First-principles data

Formula  Symmetry  Theory  Remark  Result  measured
CaSbAs2  P-1  r²SCAN+rVV10  -  atomic volume 25.2 Å³/atom  -
MgTi4Fe2  I4/mmm  r2SCAN meta-GGA  -  site magnetic moment (max.) 2.40 μ_B; saturation magnetisation μ_0M_s 0.00 T; magnitude of the spin polarization at the Fermi level 0.00 %; energy change from FM to the most stable non-FM ordering -41 meV per magnetic atom  -
BiS2  C2/m  HSE06 hybrid DFT  -  computed energy gap 1.69 eV  band gap 1.1 eV (monoclinic high-pressure phase, powder, UV-Vis-NIR spectroscopy)
VCrGaN  Pmma  r2SCAN meta-GGA  -  crystal density 6.59 g/cm³; energy relative to competing phases 65 meV per atom; cohesive energy E_c 4.62 eV atom⁻¹; electronic DOS g(E_F) 0.44 per eV per atom  -
Tl2Cu4Co2S5  I4/mmm  r2SCAN meta-GGA  -  atomic volume 18.0 Å³/atom  -
PdPt9  P4/m  r2SCAN meta-GGA  the magnetic order is undecided  net spin moment 0.25 μB/atom  -
NaCuMn2Se3  Cmcm  r2SCAN meta-GGA  -  net magnetization after relaxing the spin orientations 0.00 T; net magnetization per magnetic atom after relaxation of the spin directions 0.00 μ_B  -
HfFeAs2  P4/nmm  r²SCAN+rVV10  the magnetic order is undecided  site magnetic moment (max.) 2.79 μ_B; saturation magnetisation μ_0M_s 0.00 T; magnitude of the spin polarization at the Fermi level 0.00 %; energy change from FM to the most stable non-FM ordering -1.2 meV per magnetic atom  -
Fe4AlGeO8  P2_1  r2SCAN meta-GGA  -  energy relative to competing phases 50 meV per atom  -
Ni3GaAl3  Ia-3d  r2SCAN meta-GGA  -  crystal density 5.98 g/cm³; energy relative to competing phases 16 meV per atom; cohesive energy E_c 4.53 eV atom⁻¹; electronic DOS g(E_F) 0.33 per eV per atom  -
B1 MgO  -  r2SCAN meta-GGA  -  shear modulus of elasticity 135 GPa; Young's modulus E 319 GPa  shear modulus 129.4 GPa (periclase), Young's modulus 310 GPa (at room temperature, on a single crystal)
MnPo2  R-3m  r²SCAN+rVV10  -  site magnetic moment (max.) 3.84 μ_B; saturation magnetisation μ_0M_s 0.43 T; magnitude of the spin polarization at the Fermi level 62 %; energy change from FM to the most stable non-FM ordering 35 meV per magnetic atom  -